First-principles data

Sc3InGa2N6 (Cm, monoclinic), (001) in-plane biaxial strain of +0.75%
functional: DFT (PBEsol)
remark: doubtful
harmonic mean of the directional hole effective masses: 0.685 m_0

CoPd3Si4 (P4mm, tetragonal)
functional: DFT (PBE)
theoretical bandgap energy: 0.00 eV

WReS4, nanosheet
functional: MS2
work function φ: 4.44 eV

Li4In2GaAs (R-3m, rhombohedral)
functional: MACE-MPA-0 (machine-learned potential)
remark: without LO-TO splitting
top zone-centre optical mode: 320 cm⁻¹

ordered ZnSe0.5Te0.5 (P3m1, trigonal), at 6 GPa
functional: PW91
remark: without LO-TO splitting
top zone-centre optical mode: 246 cm⁻¹

TiSSe, nanosheet
functional: HSE06 hybrid DFT
remark: doubtful: this k-mesh is coarse for a metal
work function φ: 5.16 eV

Hf3NbFe8 (P3m1, trigonal), uniaxially strained by +0.8% along [0001]
functional: SevenNet-l3i5 (machine-learned potential)
energy difference ΔE with respect to the unstrained lattice: 0.512 meV/atom
uniaxial stress (tension positive): 1.474 GPa

ordered In0.5Ga0.5S (P-6m2, hexagonal), -2.25% uniaxial deformation along [1-100], cell otherwise fixed
functional: PET-OMAD-S+D3(BJ) (machine-learned potential)
energy difference ΔE with respect to the unstrained lattice: 3.175 meV/atom
uniaxial stress (tension positive): -2.136 GPa

Sn2SbPCl2, nanosheet
functional: PBEsol+D3(BJ)
remark: doubtful: it includes the strain energy of another functional's geometry
E_f: -0.21 eV per atom

palladium monosilicide (PdSi) (F-43m, cubic), at 12 GPa
functional: r2SCAN meta-GGA
mean atomic volume: 18.0 Å³/atom
experiment: PdSi (Pnma) at ambient pressure: volume = 14.65 Å³/atom (diffraction)

ordered Si0.5Ge0.375Sn0.125 (Pm, monoclinic), (100) in-plane biaxial strain of -0.75%
functional: DFT (PBE)
a-axis lattice constant: 6.647 Å
b-axis length: 3.984 Å
c: 6.930 Å
mass per unit volume: 4.061 g/cm³
mean nearest-neighbor separation: 2.422 Å
shortest Sn–neighbor distance in the first coordination shell: 2.572 Å

ordered LiTa0.5Nb0.5O3 (C2, monoclinic)
functional: r²SCAN+rVV10
remark: doubtful
harmonic mean of the directional hole effective masses: 1.410 m_0